Simulation summary

WC run on K2LiSb (R3m) finished: volume = 33.5 Å³/atom
BEEF-vdW run on PtSn2Ti6 (P-62m) finished: volume = 18.3 Å³/atom
DFT-HSE06 run on Ga2InP2Sb (Cm) finished: lattice parameter along the a axis = 13.59 angstrom, b lattice parameter = 4.117 angstrom, c-axis lattice parameter = 5.848 angstrom, mass density = 4.909 g/cm^3, mean nearest-neighbour (NN) spacing = 2.443 angstrom, average distance between In and its 4 nearest neighbours = 2.618 angstrom
DFT-HSE06 run on Hf4N4Zr (I4/m) finished: volume = 12.9 Å³/atom
optB88-vdW run on RhRuVZn (F-43m) finished: DOS within ~0.2 eV of E_F = 0.266 states/eV per atom, mean Fermi speed = 2.886 10⁵ m/s
DFT-PBEsol run on Zr4P3N (Pm-3m) finished: transverse elastic wave velocity in the polycrystal = 3.783 km/s, Θ_D (elastic) = 492.3 K
WC run on Al2PtRhTi2 (P-6m2) finished: DOS within ~0.2 eV of E_F = 0.564 states/eV per atom
rVV10 run on BLiO2 (C2/c) finished: calculated lowest direct bandgap = 5.428 eV; vs measured: BLiO2 (P21/c): optical gap 7.56 eV (vacuum-UV transmission cutoff)